Bi<sub>2</sub>FeAlO<sub>6</sub> (space group No. 14) was studied in r2SCAN+U, where its mass density equals 8.64 g/cm³. Within r²SCAN, YCuAl (space group Cmcm) is found to have a mass density of 5.41 g/cm³, a decomposition energy (negative if stable) of 79 meV/atom, a cohesive energy (E<sub>coh</sub>) of 4.28 eV/atom and a DOS(E<sub>F</sub>) of 0.59 per eV per atom. Within r2SCAN+U, with Eu²⁺ and U = 5 eV, LiEuCl<sub>3</sub> (space group No. 161) is found to have a lowest-lying empty 4f level position calculated with r2SCAN + Hubbard U of 12.0 eV and a r2SCAN+U energy of the highest occupied 4f state of 1.7 eV. Rb4S3 (space group Pmmm) was studied in r2SCAN+rVV10, where its mass density equals 2.64 g/cm³, its decomposition energy (negative if stable) equals 87 meV/atom and its cohesive energy (E<sub>coh</sub>) equals 2.86 eV/atom. Within r²SCAN, Ba<sub>13</sub>Ni<sub>2</sub>In<sub>4</sub> (space group No. 71) is found to have a largest atom-resolved magnetic moment of 0.44 μB, a spontaneous magnetization of 0.07 T, a Fermi-level spin polarization magnitude of 17 % and a lowest energy among non-FM spin configurations, referenced to FM of 236 meV per magnetic atom. Within r²SCAN, LiGaH4 (space group Cc) (no spin) is found to have a shear modulus of elasticity of 3 GPa and a Young's modulus of 7 GPa. Within PBE, HoAu<sub>4</sub> (space group No. 25) (remark: 4f moments left out) is found to have a magnetic moment per atom of 0.0 μ_B/atom. Within PBE, Co<sub>2</sub>Sb<sub>3</sub>As<sub>3</sub> (space group No. 148) is found to have an average volume per atom of 21 Å3/atom. Ca2Rh2Be (space group C2/c) was studied in r²SCAN, where its magnetic moment per atom equals 0.0 μ_B/atom. TlCrCl<sub>3</sub> (space group No. 62) was studied in r2SCAN+rVV10, where its mass density equals 5.00 g/cm³, its decomposition energy (negative if stable) equals 18 meV/atom and its cohesive energy (E<sub>coh</sub>) equals 3.36 eV/atom. Within r²SCAN, LiCa<sub>2</sub>Cd<sub>2</sub>Tl (space group No. 63) is found to have a mass density of 5.69 g/cm³, a decomposition energy (negative if stable) of 45 meV/atom, a cohesive energy (E<sub>coh</sub>) of 2.02 eV/atom and a DOS(E<sub>F</sub>) of 0.48 per eV per atom. Sc<sub>2</sub>NiIr<sub>5</sub>B<sub>2</sub> (space group No. 127) was studied in r²SCAN, where its average volume per atom equals 13 Å3/atom. K2GaF5 (space group P4/mmm) was studied in TASK, where its calculated E<sub>g</sub>^dir − E<sub>g</sub> (TASK) equals 0.02 eV. Within r2SCAN+U, Li<sub>2</sub>FeAlO<sub>4</sub> (space group No. 20) is found to have a decomposition energy (negative if stable) of 44 meV/atom. CrO<sub>2</sub> (space group No. 122) was studied in r²SCAN, where its magnetic moment per atom equals 0.7 μ_B/atom. Measurements on CrO2 (rutile, P42/mnm) find a saturation moment per atom of 0.67 μB (0 K). MgBe2P2 (space group P-3m1) was studied in LAK, where its mass density equals 2.43 g/cm³. CuBeS<sub>2</sub> (space group No. 115) was studied in derived from the RPA on formation and cohesion (on PBEsol's orbitals), where its random-phase approximation (RPA) formation energy E<sub>f</sub> normalized per S atom equals -1.42 eV. Ti3Re3BeSi2 (space group P-62m) was studied in PBE, where its average volume per atom equals 14 Å3/atom. Within r²SCAN, P4S5I2 (space group P1) is found to have a magnetic moment per atom of 0.0 μ_B/atom. Within r²SCAN, KBaLaI<sub>6</sub> (space group No. 149) is found to have a mass density of 3.27 g/cm³, a decomposition energy (negative if stable) of 58 meV/atom and a cohesive energy (E<sub>coh</sub>) of 3.41 eV/atom. γ-LiFeO2 (space group I41/amd) was studied in r2SCAN+U, where its ΔH<sub>f</sub> equals -1.9 eV/atom. Experiment gives LiFeO2 (alloy, Fm-3m) a formation enthalpy of -750.7 kJ/mol (solution calorimetry). LaCoC2 (space group Cc) was studied in r²SCAN, where its average volume per atom equals 14 Å3/atom. RbAl(SO<sub>4</sub>)<sub>2</sub> (space group No. 147) was studied in HSE06, where its calculated minimum direct energy gap equals 8.12 eV. CaU<sub>2</sub>N<sub>4</sub> (space group No. 166) was studied in r²SCAN (remark: the magnetic order is undecided), where its largest atom-resolved magnetic moment equals 0.90 μB, its spontaneous magnetization equals 0.24 T, its Fermi-level spin polarization magnitude equals 100 % and its lowest energy among non-FM spin configurations, referenced to FM equals 2.3 meV per magnetic atom. Within PBE, TiCuIn (space group No. 216) is found to have a mass density of 6.77 g/cm³, a decomposition energy (negative if stable) of 83 meV/atom, a cohesive energy (E<sub>coh</sub>) of 3.76 eV/atom and a DOS(E<sub>F</sub>) of 0.098 per eV per atom. Rb<sub>2</sub>CrVCl<sub>6</sub> (space group No. 139) was studied in r2SCAN+rVV10, where its mass density equals 3.30 g/cm³ and its cohesive energy (E<sub>coh</sub>) equals 3.73 eV/atom. NaCu<sub>3</sub>HfSe<sub>4</sub> (space group No. 215) was studied in HSE06, where its calculated minimum direct energy gap equals 2.83 eV. Within r²SCAN, TmMgCu<sub>4</sub> (space group No. 216) (remark: 4f moments left out) is found to have a magnetic moment per atom of 0.0 μ_B/atom. CaFeO<sub>2</sub> (space group No. 141) was studied in r2SCAN+U, where its ΔH<sub>f</sub> equals -2.3 eV/atom. SbAs<sub>3</sub>TeS<sub>5</sub> (space group No. 4) was studied in r2SCAN+D4, where its decomposition energy (negative if stable) equals 31 meV/atom. CdCr<sub>2</sub>Te<sub>4</sub> (space group No. 227) (double counting: following, kelvin: 600) was studied in PBEsol+DMFT at 600 K, where its magnetic-ion share of the DOS at whichever edge of that gap has the smaller share equals 12 %. Fe<sub>2</sub>CuGe<sub>2</sub> (space group No. 51) was studied in r²SCAN, where its magnetic moment per atom equals 0.0 μ_B/atom.